compound  space group  case  functional  remark  result  lab value
orthorhombic Ca₄Cu₃Mn₂O₄S₄  #72  temperature: 600  PET-OMat, anharmonic (SCPH), on a structure that the potential relaxed and DFT didn't  -  minimum static SCPH frequency in the supercell at 600 K with a machine-learning interatomic potential -88 cm⁻¹; static frequency of the softest cell-doubling mode at 600 K (SCPH, machine-learned potential) -88 cm⁻¹; static SCPH frequency of the lowest zone-center optical mode at 600 K using an MLIP -87 cm⁻¹; SCPH anharmonicity parameter σ at T = 600 K with quantum nuclear motion, using a machine-learning interatomic potential 0.48; SCPH atomic volume at 600 K using a machine learning interatomic potential 15.93 Å³ per atom; degree of anharmonicity σ at 600 K from SCPH with a machine-learning interatomic potential, neglecting zero-point vibrations 0.49  -
TaBe3  R-3m  -  r²SCAN  -  formation energy from the elements -0.3 eV/atom  -
orthorhombic BaTi₂O₅  #62  -  HSE06, on the structure from r²SCAN, of the electrons alone, at long wavelengths  -  birefringence Δn calculated with HSE06 0.007; refractive index n (HSE06) 2.010  -
β-GaSe  #194  -  strained cells' levels (r²SCAN, without spin-orbit coupling)  -  electron deformation potential 4.9 eV  -
Y12Co6Al  Im-3  -  r²SCAN, with independent particles  -  Im(ñ) of the film at 365 nm 2.61; real part of the film's complex refractive index at 365 nm 1.82  -
4H-ZnS  P63mc  -  r²SCAN  -  G 36 GPa; Young's modulus of elasticity 93 GPa  ZnS (F-43m): shear modulus = 30.9 GPa (isotropic average of measured elastic constants); ZnS (phase not stated): Young's modulus = 74.5 GPa
YCu3  Cmcm  -  r²SCAN, with independent particles  -  Im(ñ) of the film at 365 nm 2.50; real part of the film's complex refractive index at 365 nm 1.88  -
rhombohedral KIO₃  #161  -  HSE  -  theoretical min. direct gap 4.08 eV  KIO3 (P1): optical gap = 4.02 eV (single crystal, 298 K, optical absorption edge)
Sr6ScAl(BO3)6  R-3  element: Sr  r²SCAN, harmonic  -  r2SCAN wavenumber of the lowest Γ-point optical phonon (negative when imaginary) 105 cm⁻¹; r2SCAN frequency of the highest-lying Γ phonon before the LO-TO correction 1338 cm⁻¹; r2SCAN minimum phonon frequency ω_min over cell-doubling modes (< 0 if imaginary) 71 cm⁻¹; wavenumber of the largest imaginary mode at the r²SCAN level (written as negative, 0 if absent) 0 cm⁻¹; maximum phonon wavenumber at the r2SCAN level 1377 cm⁻¹; mode-averaged phonon frequency ω_avg from the r2SCAN meta-GGA 489 cm⁻¹  -
rhombohedral GeSb₂Te₄  #160  -  r²SCAN  -  λ (r2SCAN, 0.05 holes/atom) 0.315; logarithmic average phonon frequency ω_log at 0.05 holes per atom in r2SCAN 8.1 meV; superconducting Tc from an anisotropic r2SCAN calculation at a hole concentration of 0.05 per atom 0.0 K; r2SCAN superconducting transition temperature at a doping of 0.05 holes per atom 0.0 K  -
tetragonal CuIn₂PS₂  #119  -  r²SCAN  -  theoretical Kane parameter Ep for the transition across the lowest direct bandgap 1.36 eV  -
tetragonal CaNiRuB₂  #119  -  r²SCAN, from the optical spectrum  -  plasma frequency ωp of the free electrons 2.03 eV  -
Tb2FeCo2  Cmce  -  r²SCAN  4f moments left out  magnetization M 0.0 μ_B/atom  -
orthorhombic RbTlTiO₃  #62  -  r²SCAN+rVV10  -  G 16 GPa; Young's modulus of elasticity 40 GPa  -
orthorhombic TiTaSi  #70  -  r²SCAN  -  spectral bandwidth of optical hyperbolicity 0.00 eV; CIELAB chroma 1; L* value 77.4; a* 1; CIE b* -1; minimum plasma energy over polarizations 2.11 eV  -
orthorhombic Fe₃PaO₈  #65  -  r²SCAN+U  -  bulk modulus 158 GPa  -
rhombohedral NaBiS₂  #166  -  r²SCAN+rVV10  -  indirect-exciton binding energy Eb with phonon screening included 0.0059 eV; ground-state exciton binding energy including lattice screening 0.0059 eV; phonon-screened radius of the lowest exciton 29.6 Å; 90th-percentile phonon energy weighted by contribution to ionic screening 35 meV; relative drop in exciton Eb due to ionic polarisation (lowest state, direct or indirect) 91 %  -
monoclinic BaGe₇N₁₀  #7  -  DD-RSH-CAM with spin-orbit coupling  -  theoretical band-gap energy 4.6 eV  -
CrMnP2  Pmc21  -  r²SCAN+DMFT at 600 K with a fixed double counting, paramagnetic, with an assumed rate for phonons  -  dc resistivity ρ at T = 600 K (DMFT) 179 micro-ohm cm  -
monoclinic Fe₅Al₄Si  #12  wavelength: 633, thickness: 10  r²SCAN  -  minimum plasma energy over polarizations 2.84 eV; middle principal plasma frequency normalised by the highest 0.99; optical reflectivity at a wavelength of 633 nm 49 %; localised surface plasmon Q factor (−ε1/ε2) for 633 nm light 0.00; L* value 74; a* 0.00  -
MoOs3  P63/mmc  (20-21) surface  r²SCAN  -  surface energy γ 3.4 J m⁻²  -
trigonal Ba₃Pt₂Zn₂As₄  #164  (011̄2)-oriented surface  r²SCAN  -  surface energy γ 0.6 J m⁻²  -
orthorhombic Zr₃PdC  #63  -  HSE  -  magnetization M 0.0 μ_B/atom  -
orthorhombic HgGa₄As₄Se  #44  temperature: 600, bands: hse06, carriers: electrons, doping: 19  strained cells' stresses (r²SCAN+rVV10)  -  longitudinal elastic constant cl (input to AMSET) 119 GPa  -
monoclinic Li₃VCl₆  #5  -  r²SCAN  -  atomic volume 20 Å³ per atom  -
orthorhombic SmAlO₃  -  -  r²SCAN  -  static dielectric constant ε0 19  static permittivity = 19
orthorhombic BaCdO₂  #62  -  r²SCAN+rVV10  -  formation energy from the elements -2.1 eV/atom  -
CuIn3Sb2Te2  P-4m2  -  r²SCAN+rVV10  -  crystal density 5.84 g/cm3; energy above the convex hull of competing phases 13 meV atom⁻¹; cohesive energy per atom 3.09 eV/atom  -
tetragonal ordered Mg₀.₇₅Zn₀.₂₅Te  #121  temperature: 600, bands: hse06, carriers: electrons, doping: 19  r²SCAN's bands fitted to HSE06's (with spin-orbit coupling)  -  Eg of the adopted band structure in HSE06 with spin-orbit interaction 2.72 eV  -
Cd4SeS3  R3m  -  r²SCAN  -  atomic volume 26 Å³ per atom  -
orthorhombic BaZn₂O₃  #71  temperature: 300  Boltzmann equation in the hybrid HSE06  -  HSE06-BTE ⟨κl⟩ at 300 K 3.85 W m⁻¹ K⁻¹; lattice thermal conductivity along the least conductive direction at 300 K (BTE, HSE06) 3.70 W m⁻¹ K⁻¹; ratio of largest to smallest principal lattice thermal conductivity at 300 K from the phonon Boltzmann equation at the HSE06 level 1.10; mean relative phonon linewidth at 300 K (BTE, HSE06) 5.07 %; ratio of coherences' conductivity κC to total lattice thermal conductivity at 300 K (Boltzmann equation, HSE06) 11.02 %  -
InSiTe3  P-31m  -  r²SCAN+rVV10  -  lattice contribution to the thermal conductivity along a at 300 K (Boltzmann transport, r2SCAN functional) 2.47 W m⁻¹ K⁻¹; lattice contribution to the thermal conductivity along b at 300 K (Boltzmann transport, r2SCAN meta-GGA) 2.47 W m⁻¹ K⁻¹; c-axis lattice thermal conductivity at 300 K from the Boltzmann transport equation with r2SCAN 0.90 W m⁻¹ K⁻¹; r2SCAN BTE mean free path Λ50 at 50% thermal conductivity accumulation at 300 K 44.4 nm; average LTC at 300 K excluding isotope scattering, from r2SCAN Boltzmann transport calculations 1.97 W m⁻¹ K⁻¹; four-phonon contribution to the total scattering rate of heat-carrying phonons at 300 K (BTE, r2SCAN) 6.2 %  InSiTe3 (P-3): thermal conductivity = 0.75 W/(m K) (polycrystal, 95% dense, 295 K, laser flash)